Calculated properties

Ta2O5 (tantalum pentoxide) in #8
functional: LDA
cell volume per atom: 12.5 Å3/atom
experimental value: Ta2O5 (Pmmm): volume = 12.73 Å³/atom (diffraction)

Li8HfO6 in R-3, +2% uniaxial strain along [0001]
functional: HSE06@PBE
calculated band gap: 7.11 eV

W3Nb3Al2C4 in #156, in the Ti3Nb3Al2C4 lattice
functional: PBEsol
calculated band gap: 0.00 eV

SnSc2Te4, ultrathin sheet
functional: PBEsol
EA: 4.59 eV

KCo2SbAs in I4mm
functional: PBE+rVV10L
DOS within ~0.2 eV of E_F: 0.446 states/eV per atom

WSSe in #160, 2 GPa
functional: GFN1-xTB (tight binding)
calculated E_g (direct): 2.223 eV
experimental value: WSSe (alloy, P63/mmc): optical gap = 1.77 eV (1 layer, micro-photoluminescence peak)

PdTa2S2Se4 in #12, -1% (010) biaxial strain
functional: PBE+D3(BJ)
unit-cell edge length a: 11.94 angstrom
lattice parameter b: 3.324 angstrom
unit-cell edge length c: 10.29 angstrom
mass density: 7.755 g/cm³
mean nearest-neighbour distance: 2.463 angstrom
shortest bond length from Ta to its first coordination sphere: 2.476 angstrom

Sn4Se5S3 in #8, +1% strain along the [100] axis, no transverse cell relaxation
functional: PBE+D3
remark: doubtful
m_h* (harmonic average over directions): 0.744 m_e

NbWS4 in #187, in the NbWSe4 lattice
functional: r2SCAN
calculated band gap: 0.00 eV

ZrPtSe4 in #10
functional: PET-OMAD-S+D3(BJ) (machine-learned potential)
ΔH_f: -0.76 eV/atom

CsMnI3 (cesium manganese iodide) in #194
functional: LDA
magnetization M: 0.00 μ_B/atom

monoclinic copper(II) fluoride, -1.5% axial strain in the [001] direction
functional: r2SCAN
remark: not the ground state
magnetization M: 0.33 μ_B/atom